Cd$_2$Hg$_4$Se$_3$Te$_3$ (P3m1) / LDA / atomic volume 30.7 Å3/atom
Sn$_3$CuAu$_2$ (R-3c) / r2SCAN / atomic volume 21.6 Å3/atom
Nb$_2$V$_3$Pt (Cmmm) / SevenNet-l3i5 (machine-learned potential) / atomic volume 15.5 Å3/atom
HfTiCr4 (Pmma), -3% uniaxial strain along [100] / r2SCAN+rVV10 / atomic volume 13.7 Å3/atom
Zn$_3$CdS$_2$Se$_2$ (R-3m) / MACE-MPA-0 (machine-learned potential) / atomic volume 19.0 Å3/atom
Ti$_7$Ga$_2$O$_6$ (C2/m) / PET-OMat-S (machine-learned potential) / atomic volume 12.1 Å3/atom
MgZnPb2P4O16 (C2/m) / SevenNet-0 (machine-learned potential) / atomic volume 12.7 Å3/atom
C5H4N2O3S2 (P-1), at 2 GPa / r2SCAN+rVV10 / atomic volume 9.8 Å3/atom [experiment: C5H4N2O3S2 (P-1) at ambient pressure: volume 11.38 Å³/atom (293 K, diffraction)]